DFT results

When the barium lead chloride BaPbCl4 [P21/m, no. 11] is calculated with r2SCAN, of the electrons alone, at long wavelengths, the birefringence is 0.023 and the refractive index is 1.964.
When Pd2InSn2 [P-3m1] is calculated with the learned potential PET-MAD, at its own relaxed structure and not DFT's, the volume in a learned potential, at its own relaxed structure is 20.89 Å³ per atom, the formation energy in a learned potential, at its own relaxed structures is -0.386 eV per atom and the energy above rivals in a learned potential, at its own relaxed structures is 87 meV per atom.
When the lutetium silver sulfide LuAgS2 [I41/amd, no. 141] is calculated with a calculation of effective masses (r2SCAN on HSE06's structure, without spin-orbit coupling), the mean hole mass in r2SCAN is 0.63 mₑ, the density-of-states mass of the electrons is 0.29 mₑ, the electron mass in the lightest direction is 0.29 mₑ, the electron mass in the heaviest direction is 0.31 mₑ, the electrons' distance to the next band at their edge is 0.59 eV and the density-of-states mass of the holes is 1.83 mₑ.
We ran r²SCAN on the barium palladium phosphide BaPdP2 [Cmcm, no. 63] and found that its formation energy is -1.0 eV/atom.
When the sodium yttrium titanium oxide NaYTiO4 [Pnma, no. 62] is calculated with r²SCAN, the computed band gap is 3.2 eV.
We ran HSE06 on quartz-type BPO4 [P3121] and found that its computed least direct gap is 9.49 eV.
When BaPb2(AsO4)2 [R-3m, no. 166] is calculated with r²SCAN, the hole mass in the heaviest direction is 2.96 mₑ, the holes' distance to the next band at their edge is 0.17 eV, the electrons' least distance to the next band, among the states near their edge is 0.86 eV and the holes' least distance to the next band, among the states near their edge is 0.00 eV.
When the strontium rhenium nitride SrReN3 [Cc, no. 9] is calculated with BEEF-vdW, the net magnetic moment is 0.0 μB/atom.
When BaCd [Pm-3m] is calculated with r²SCAN, the net magnetic moment is 0.0 μB/atom.
When NaN3 [R-3m] is calculated with HSE06, the static dielectric constant is 5. When it is measured, the static permittivity is 6.4.
When Cs2CaGeBr6 [R-3, no. 148] is calculated with r2SCAN+rVV10, the volume is 35 Å³/atom.
When Ba[BO(OH)2]2 [C2/m, no. 12] is calculated with r²SCAN, the volume is 11 Å³/atom.
When the cesium lithium molybdenum oxide CsLiMoO4 [F-43m, no. 216] is calculated with r2SCAN, of the electrons alone, at long wavelengths, the refractive index is 1.570 and the birefringence is 0.000.
When the sodium barium strontium nitride Na3BaSrN [P3m1, no. 156] is calculated with r²SCAN, the resistivity at 300 K of a square wire 8 nm wide in r2SCAN is 19.8 μΩ cm.
We ran HSE06 on antifluorite Li2Se and found that its net magnetic moment is 0.0 μB/atom.
We ran r2SCAN+rVV10 on the potassium lithium beryllium fluoride K2Li2Be3F10 [Fdd2, no. 43] and found that its volume is 13 Å³/atom.
We ran r²SCAN on intermetallic ThIrPd2 [P4/mmm, no. 123] and found that its formation energy is -0.8 eV/atom.
We ran r2SCAN+rVV10 on the barium indium bromide BaIn2Br4 [C2, no. 5] and found that its formation energy is -1.5 eV/atom.
We ran r2SCAN+rVV10 on ordered K1.5Na0.5AuP [P21/m, no. 11] (remark: without LO-TO splitting) and found that its highest zone-center phonon frequency is 331 cm-1.
When intermetallic PaUCo2 [C2, no. 5] is calculated with r²SCAN, the density is 15.20 g/cm³, the energy above competing phases is 6 meV/atom, the cohesive energy is 5.49 eV/atom and the states at Fermi level is 0.91 per eV per atom.
We ran PBEsol on the lithium palladium hydride Li3PdH4 [P-3m1, no. 164] and found that its net magnetic moment is 0.0 μB/atom.
When the nickel indium antimonide Ni2InSb [Pmma, no. 51] is calculated with r²SCAN, the net magnetic moment is 0.0 μB/atom.
When the neodymium lutetium nitride Nd3LuN4 [P4/mmm, no. 123] (temperature: 600, doping: 20) is calculated with a constant relaxation time in r2SCAN with spin-orbit coupling, the Seebeck coefficient with 10²⁰ electrons per cm³ at 600 K from the bands alone is -118 μV/K and the Seebeck coefficient with 10²⁰ holes per cm³ at 600 K from the bands alone is 207 μV/K.
When the thallium antimonide Tl2Sb [Pnma, no. 62] is calculated with r²SCAN, the computed band gap is 0.0 eV.
We ran PBEsol on Al2VO4(PO4) [P1, no. 1] and found that its computed band gap is 3.7 eV.
We ran r²SCAN on KBa2Ge2Cl [Cmmm, no. 65] and found that its density is 3.96 g/cm³, its energy above competing phases is 43 meV/atom, its cohesive energy is 3.51 eV/atom and its states at Fermi level is 0.12 per eV per atom.
We ran HSE06 on the strontium hafnium arsenide SrHfAs2 [R-3m, no. 166] and found that its net magnetic moment is 0.0 μB/atom.
When intermetallic BaInBi [P-3m1, no. 164] is calculated with r2SCAN+rVV10, the net magnetic moment is 0.0 μB/atom.
We ran rev-vdW-DF2 on TlI-type TlBr and found that its volume is 34 Å³/atom. In the lab, TlBr (Pm-3m) shows a volume of 31.52 Å³/atom (diffraction).
We ran PBEsol on intermetallic MgGa [Cmcm, no. 63] and found that its logarithmic mean energy of the phonons that couple is 12.8 meV, its London penetration depth without defects is 35 nm, its coherence length without defects is 3502 nm and its product of λ and the phonons' mean square energy is 126 meV².
When Y2CI [P63/mmc] is calculated with r²SCAN, the volume is 23 Å³/atom.
When α-PbSnF4 [P4/nmm, no. 129] is calculated with r2SCAN+rVV10 (remark: without LO-TO splitting), the highest zone-center phonon frequency is 438 cm-1.